formula; space group; system; functional; remark; electron affinity [eV]; observed
MoAsBr; -; sheet; PBEsol; doubtful; 5.27; -
Si2N2O (010); Cmc21; 8.3 Å thick; LDA; -; 3.62; -
GaAlN2 (100); P-4m2; 11.0 Å thick; PBEsol; -; 3.70; -
C2Si (11-20); P3m1; 5.9 Å thick; HSE03; -; 4.51; -
ScAlN2 (11-20); R-3m; 6.0 Å thick; LDA; -; 3.14; -
CsAlBr4 (100); Pnma; 12.6 Å thick; LDA; -; 2.88; -
BiTeI; P3m1; isolated sheet, 1L; PBEsol+D3(BJ); doubtful; 4.24; -
Hg2SeTe (11-20); P3m1; 6.7 Å thick; HSE06; -; 3.99; -
Cd3S2Se (11-20); P-3m1; 3.9 Å thick; PBEsol; -; 4.34; -
Pt4Se3S3Te2; -; isolated sheet; HSEsol; doubtful; 4.72; -
Sb2S3; Pnma; isolated sheet, 2-layer stack; PBE+D3(BJ); -; 4.13; -
InScO3 (11-20); P3m1; 6.7 Å thick; r²SCAN; -; 2.99; -
SrHBr (100); P4/nmm; 12.5 Å thick; PBE+D3; -; 1.65; -
HfSe2; P63/mmc; isolated sheet, 1L; r²SCAN; -; 5.47; -
high-pressure rhombohedral KO3Cl (11-20); -; 8.6 Å thick; r²SCAN+D3(BJ); -; 0.90; -
Sn2S3Se; P21/m; isolated sheet, 2-layer stack; r²SCAN; -; 5.20; -
rutile-type SiO2 (100); -; 6.4 Å thick; HSE06@PBE; -; 3.62; SiO2 (phase not stated): electron affinity = 0.9 eV
BaBiO2Cl (100); Cmcm; 8.7 Å thick; r²SCANh; -; 2.43; -
Ca2PbF6 (10-10); P-3m1; 7.0 Å thick; PBE; -; 2.29; -
wurtzite MgTe (11-20); -; 11.4 Å thick; LDA; -; 3.64; -
cristobalite-type GeO2 (100); P41212; 7.4 Å thick; HSE06@PBE; -; 4.33; -
NaCl-type LiH (110); -; 9.9 Å thick; LAK; -; 0.88; -
beta-InSe; P63/mmc; sheet, 2 layers; PBE+D3(BJ); -; 4.59; InSe (layered, R3m): electron affinity = 4.45 eV (few layers)
WMoS4; Cm; isolated sheet, 1L; PBE+D3(BJ); -; 4.03; -
In5As3Sb2 (100); Imm2; 4.5 Å thick; LDA; -; 3.84; -
3C-SiC (110); F-43m; hydrogen-terminated film, 18.6 Å thick; PBE; -; 3.45; -
Li2TaNbO6 (11-20); R-3; 5.2 Å thick; PBE; doubtful: the cells may differ in a second way, such as a distortion that only some of them made, so their differences needn't come from the stated change; 3.01; -
ScSbSe2Te; R3m; isolated sheet, 1L; optB88-vdW; doubtful; 5.18; -
WZ AlAs (10-10); -; 3.5 Å thick; HSE03; -; 3.01; AlAs (zincblende, F-43m): electron affinity = 3.5 eV (298 K)
InGaSeTe; P3m1; isolated sheet, 2-layer stack; PBE+D3; doubtful; 4.06; -
Ga4AlN5; I-4; (100) surface, 10.6 Å film; PBE; -; 5.47; -
corundum-type In2O3 (0001); -; 4.8 Å thick; HSE06@PBE; -; 4.06; In2O3 (Ia-3): electron affinity = 4.5 eV